Calculated properties

CaIn2Sb [P4/mmm], under 3 GPa pressure | r2SCAN+rVV10+SOC | volume per atom: 24.8 Å³/atom
MnFe4 [C2/m], (001) biaxial strain, ε = +2.4% | MACE-MPA-0 (machine-learned potential) | volume per atom: 12.0 Å³/atom
Ba2CaRuS6 [I4/m] | DFT-PBEsol | volume per atom: 23.1 Å³/atom
C4H5NO4Se [P-1], uniaxial strain ε = +1.6% along [010] | HSE06+D3(BJ) | volume per atom: 10.7 Å³/atom
ZrNbV2N4 [P4/mmm] | DFT (r2SCAN) | volume per atom: 10.5 Å³/atom
Ca3Hf2S7 [I4/mmm] | DFT-PBEsol | volume per atom: 23.3 Å³/atom
NaSrTiNbO6 [F-43m] | DFT-PBEsol | volume per atom: 12.0 Å³/atom
1T-HfTe2 [P-3m1] | rev-vdW-DF2 | volume per atom: 29.8 Å³/atom
Cr2NiAu [P4/mmm], +1.2% uniaxial strain along [110] | hybrid DFT (HSE06) (remark: doubtful) | volume per atom: 15.4 Å³/atom
C6H2Br2N2O [P2_12_12_1] | rVV10 | volume per atom: 13.8 Å³/atom [experiment: volume 13.87 Å³/atom (200 K, diffraction)]
TaW3Cu2 [Cmmm], uniaxial strain ε = +1.5% along [010] | EAM (force field) (remark: doubtful: it relaxed to a cell whose proportions differ from the given one's by over 8%) | volume per atom: 15.5 Å³/atom
C12H12N2Po2 [P-1] | rVV10 | volume per atom: 11.6 Å³/atom
Fe6Pt5Ni [Immm] | EAM (force field) | volume per atom: 12.5 Å³/atom
Mg2TiAu2Ga2 [R-3m] | DFT-PBEsol | volume per atom: 17.7 Å³/atom
V5Al4 [I4/mmm], -1% biaxial strain in the (110) plane | DFT (r2SCAN) | volume per atom: 13.9 Å³/atom
Co3Pt5 [P4/mmm] | DFT (LDA) | volume per atom: 13.1 Å³/atom
CO2 [P42/mnm], started as P42/mnm | DFT (LDA) | volume per atom: 12.3 Å³/atom [experiment: CO2 (Pa-3): volume 14.82 Å³/atom (150 K, diffraction)]
GeBr4 [I-42m], under 6 GPa pressure | MACE-MPA-0+D3(BJ) (machine-learned potential) | volume per atom: 26.5 Å³/atom [experiment: GeBr4 (P21/c) at ambient pressure: volume 34.68 Å³/atom (93 K, diffraction)]
CaAg2Si2 [I4/mmm], (100) biaxial strain, ε = -1.2% | DFT-PBEsol | volume per atom: 18.2 Å³/atom
Ni3Co2 [Cmmm] | DFT (r2SCAN) | volume per atom: 10.8 Å³/atom
Rh2NiPtAl4 [Amm2], under 10 GPa pressure | r2SCAN+SOC | volume per atom: 12.6 Å³/atom
Y2In2Ge2N [I4/mmm] | DFT-PBEsol | volume per atom: 21.0 Å³/atom
Ti2Se3 [R-3m] | rVV10 | volume per atom: 21.2 Å³/atom
SnTe3 [P4/nmm] | r2SCAN-L | volume per atom: 32.5 Å³/atom
SnSiGe2 [Amm2] | MS1 | volume per atom: 24.9 Å³/atom
Sr5Ge3O8 [I4mm] | DFT-PBEsol | volume per atom: 14.8 Å³/atom
TaMo2PtSe8 [P2/m] | GFN1-xTB (tight binding) | volume per atom: 18.6 Å³/atom
HgBH5 [C2/c] | DFT (r2SCAN) | volume per atom: 10.3 Å³/atom
TlGaSTe [P3m1], +1% biaxial strain in the (0001) plane | vdW-DF3-opt1 | volume per atom: 28.9 Å³/atom
CsDyO2 [R-3m] | DFT (r2SCAN) | volume per atom: 18.6 Å³/atom
Cs3Rb3Bi2 [P3m1], (0001) biaxial strain, ε = -1.6% | DFT (r2SCAN) | volume per atom: 53.8 Å³/atom
Cu2CdGeS2Te2 [Ama2], +2.4% biaxial strain in the (100) plane | DFT-PBEsol | volume per atom: 24.1 Å³/atom